A (001)-oriented surface of YbSi [Cmcm] (11.5 Å thin film) was studied in r²SCAN, where its mean nearest-neighbour (NN) spacing equals 2.717 angstrom, its film thickness measured between the outermost atomic centers equals 10.14 angstrom and its minimum interatomic distance equals 2.357 angstrom.

Li4Ag8Zn3Ga [Pm-3m] was studied in SevenNet-0 (machine-learned potential), where its bulk modulus K equals 69 GPa.

Pt5S4Se6 [P1] was studied in PBE+D3(BJ), where its cell parameter a equals 3.690 angstrom, its unit cell dimension b equals 7.971 angstrom and its c lattice constant equals 10.28 angstrom.

Within PBE, a (10-10)-oriented surface of La3ScIn2 [P-3m1] (14.4 Å thin film) is found to have a mean nearest-neighbour (NN) spacing of 3.263 angstrom, a film thickness measured between the outermost atomic centers of 12.64 angstrom and a minimum interatomic distance of 3.163 angstrom.

Within PBE, GaSc3B2N6 [Cm] is found to have a crystallographic density Dx of 3.701 g/cm³, a mean nearest-neighbour (NN) spacing of 1.767 angstrom, a cell parameter a of 11.19 angstrom, a unit cell dimension b of 3.061 angstrom, a c lattice constant of 8.248 angstrom and an interaxial angle β in the conventional cell of 99.76 degrees.

Within PBE, a (001)-oriented surface of rock salt lead selenide [Fm-3m] (6.1 Å thin film) is found to have an ionization potential (IP) of 4.26 eV.

Within RPBE, the (100) surface of theta-Al2O3 [C2/m] (17.4 Å film) (remark: doubtful: it includes the strain energy of another functional's geometry) is found to have a specific surface energy of 0.44 J/m2. In experiments on Al2O3 (phase not stated), the mean surface energy is 0.905 J/m² (polycrystal).

Within LDA, monoclinic KO3Cl is found to have a mean atomic volume of 15.6 Å^3/atom. When KO3Cl (P21/m) is measured, the volume is 17.05 Å³/atom (diffraction).

Sn2CuO3 [P4/nmm] was studied in rev-vdW-DF2, where its ΔHf equals -1.15 eV per atom.

Ge3Sn3P6N2 [P-6] was studied in PBE, where its electron effective mass m* equals 0.16 m₀.

Within PBEsol, Cu substituting for Mg (site 2 of 3) in Mg5ZnO6 [C2/m] (10% Cu) is found to have a net spin magnetization integrated over the cell of 0.999 Bohr magnetons and a maximum local spin moment of 0.566 Bohr magnetons.

A two-dimensional (2D) nanosheet of rhombohedral bismuth triiodide (2 monolayers) was studied in PBE+D3(BJ), where its harmonic mean of the directional hole effective masses equals 2.488 m₀.

A (10-10)-oriented surface of wurtzite gallium nitride (8.3 Å thin film) was studied in HSE06@PBE, where its calculated lowest direct bandgap equals 2.834 eV. Experimentally, bulk GaN (wurtzite, P63mc) has a band gap of 3.4 eV (at Γ).

InAlO3 [R3m] was studied in PBEsol, where its C33 equals 324.1 GPa, its C44 equals 105.3 GPa, its polycrystalline Poisson's ratio ν (Hill average) equals 0.304, its polycrystalline longitudinal elastic wave velocity vl equals 7.389 km s⁻¹, its isotropic aggregate VS equals 3.919 km s⁻¹ and its ΘD (elastic) equals 587.6 K.

The (111) surface of fluorite-type CoSi2 [Fm-3m] (9.2 Å film) was studied in RPBE, where its electron work function equals 5.07 eV. When CoSi2 (Fm-3m) is measured, the work function is 4.55 eV (polycrystal).

A neutral Si vacancy in PbGeCSi [R3m] (28-atom cell) was studied in AM05, where its density of electronic states g(E) within roughly 0.4 eV on either side of the Fermi level equals 0.289 states/eV per atom.

Within PBEsol, the (100) surface of Hf3Zr2TiN6 [C2/m] (14.2 Å film) is found to have a density of electronic states g(E) within roughly 0.2 eV on either side of the Fermi level of 0.448 states/eV per atom.

A two-dimensional (2D) nanosheet of ordered SnS1.4Se0.6 was studied in HSE03 (remark: doubtful), where its conduction band minimum below the vacuum level equals 5.08 eV.

A (11-20)-oriented surface of PbSnSeTe [R3m] (8.8 Å thin film) was studied in PBEsol, where its mean nearest-neighbour (NN) spacing equals 2.843 angstrom, its film thickness measured between the outermost atomic centers equals 6.767 angstrom and its minimum interatomic distance equals 2.755 angstrom.

Br substituting for Se in a sheet of TiSSe (25% Br) was studied in LDA, where its density of electronic states g(E) within roughly 0.4 eV on either side of the Fermi level equals 0.418 states/eV per atom.

Within PBEsol, ordered Sn0.1Ge0.9 [Cm] is found to have a cell parameter a of 7.064 angstrom, a unit cell dimension b of 4.080 angstrom and a c lattice constant of 16.83 angstrom.

Within PBEsol, a (100)-oriented surface of Co3Pd [Imm2] (3.9 Å thin film) is found to have a density of electronic states g(E) within roughly 0.2 eV on either side of the Fermi level of 1.173 states/eV per atom, a spin polarization ratio near the Fermi energy of -71.54 % and a maximum local spin moment of 1.997 Bohr magnetons.

hexagonal diplatinum silicide was studied in r²SCAN, where its mean atomic volume equals 14.6 Å^3/atom. Experiment gives Pt2Si (I4/mmm) a volume of 15.49 Å³/atom (diffraction).

Within HSE06@PBE, Cl substituting for O (site 3 of 3) in Li3AsO4 [Pmn21] (1 in 16) is found to have a calculated widest DOS gap near the Fermi level EF of 3.158 eV, a calculated energy of the lowest unoccupied state relative to the highest occupied state of 1.585 eV, a net spin magnetization integrated over the cell of 1 Bohr magnetons and a maximum local spin moment of 0.218 Bohr magnetons.

Within r²SCANh, a neutral O interstitial in Al2NP [R3m] (under -1.5% of biaxial strain in the (0001) plane (on the ordered crystal's own axes), 28-atom cell) is found to have a calculated widest DOS gap near the Fermi level EF of 0.500 eV and a calculated energy of the lowest unoccupied state relative to the highest occupied state of 0.500 eV.

Within PBE, MgCuAs [P4/nmm] is found to have a cell parameter a of 4.009 angstrom and a c lattice constant of 6.322 angstrom. In experiments on it, a = 3.961, c = 6.238 Å (diffraction).

Within HSE06, a two-dimensional (2D) nanosheet of antimony telluride [R-3m] (1 monolayer) is found to have a calculated E_gap of 1.03 eV. Experimentally, bulk Sb2Te3 (layered quintuple-layer structure, R-3m) has a band gap of 0.2 eV (scanning tunneling spectroscopy).

The (001) surface of V3Si4As2 [C222] (12.9 Å film) was studied in LDA, where its electron work function equals 4.70 eV.

Within PBE+D3, rock salt indium nitride is found to have a Γ-point frequency of the computational cell's topmost phonon branch of 464.1 1/cm.

Within PBE, a (100) film of Pt2NiTe3 (about 8 Å thick (on the ordered crystal's own axes), with S for the outermost Te) (remark: doubtful) is found to have a density of electronic states g(E) within roughly 0.2 eV on either side of the Fermi level of 0.368 states/eV per atom.

A (010)-oriented surface of ordered Sn0.5Ge0.5Te [Cm] (4.3 Å thin film) was studied in PET-OMat-S (machine-learned potential), where its specific surface energy equals 0.16 J/m2.

Within PBE, H(i)^0 in cobalt [I4/mmm] (27-atom supercell at +2.4% (001) epitaxial strain) is found to have a density of electronic states g(E) within roughly 0.4 eV on either side of the Fermi level of 1.116 states/eV per atom, a spin polarization ratio near the Fermi energy of -71.80 %, a net spin magnetization integrated over the cell of 44.94 Bohr magnetons and a maximum local spin moment of 1.663 Bohr magnetons.